Simulation summary

## PdCu4Zn5 intermetallic, (110)-oriented film, approximately 8 Å thick, with Al on the outermost Zn sites
WC results
remark: doubtful
density of states within about 0.2 eV of the Fermi energy: 0.273 states/eV per atom

## GaSF (R3m, rhombohedral), 2D sheet, 3-layer stack
r2SCAN+D3(BJ) results
avg. NN distance rNN: 1.920 Å
separation of the outermost nuclei along the surface normal: 13.30 Å
average layer-to-layer distance: 5.302 Å

## Ir4Cu3Pd (C222)
DFT (r2SCAN) results
isotropic aggregate VS: 2.478 km/s
Debye temperature ΘD from the average sound velocity: 348.8 K

## (010)-oriented Ag2Nb3Se6Te surface (Amm2, orthorhombic), t_film = 10.2 Å
optB88-vdW results
remark: doubtful
density of states within about 0.2 eV of the Fermi energy: 0.298 states/eV per atom

## In3AsSb2 (Cmc21), (100) surface, 8.7 Å film
DFT (r2SCAN) results
theoretical band-gap energy: 0.0 eV

## SnCoGe (tin cobalt germanide) (F-43m, cubic), Pb on the Ge site (Pb_Ge), substituted fraction x = 1/8
DFT (r2SCAN) results
length of lattice vector a: 5.947 Å
average distance from the dopant site to its 4 nearest neighbors: 2.665 Å
ΔV/V (per-atom volumes): 2.865 %

## InGa2As2Sb (P1)
DFT (PBEsol) results
remark: doubtful: it relaxed to a cell whose proportions differ from the given one's by over 8%
B0: 57 GPa

## Bi6Se4S2Te3 (Cm, monoclinic)
HSE06+D3 results
cell volume per atom: 30 Å³ per atom

## Bi2Sb2S3Te3, Pb substituting for Bi in a sheet, 1 in 4
hybrid DFT (HSE06) results
remark: doubtful
VBM depth below vacuum: 5.5 eV

## ZrAuAl2 (Cmcm)
DFT (LDA) results
density of states within about 0.2 eV of the Fermi energy: 0.648 states/eV per atom

## Cs4Li4SeS3 (Cm, monoclinic)
PET-MAD-S 1.6 (machine-learned potential) results
cell volume per atom: 36 Å³ per atom

## AgTlI2 (I4/mcm), (101) surface, 11.1 Å film
DFT (r2SCAN) results
surface energy γ: 0.1 J/m²

## CdZnSSe (P-4m2, tetragonal)
GW (G0W0@HSE06) results
theoretical maximum bandgap in the neighbourhood of the Fermi energy: 2.283 eV
theoretical HOMO-LUMO gap: 2.283 eV
expt.: Cd0.5Zn0.5S0.5Se0.5 (wurtzite, P63mc): band gap = 2.45 eV (film, 300 K, optical transmission)

## Mg12In3Bi intermetallic (P4/mmm, tetragonal), Pb on the Mg site (Pb_Mg) (site 1 of 5), substituted fraction x = 1/24
DFT (LDA) results
density of states within about 0.4 eV of the Fermi energy: 0.368 states/eV per atom

## Sn3Ge2Se10 (C2/m), sheet, 2 layers
HSE06+D3(BJ) results
VBM depth below vacuum: 6.3 eV

## ScIn2AlN4 (scandium indium aluminum nitride) (P2/m, monoclinic), As on the N site (As_N) (next to 2 Al, 3 In and 1 Sc), substituted fraction x = 1/16
DFT (LDA) results
remark: doubtful: it includes the strain energy of another functional's geometry
substitution energy: 3.8 eV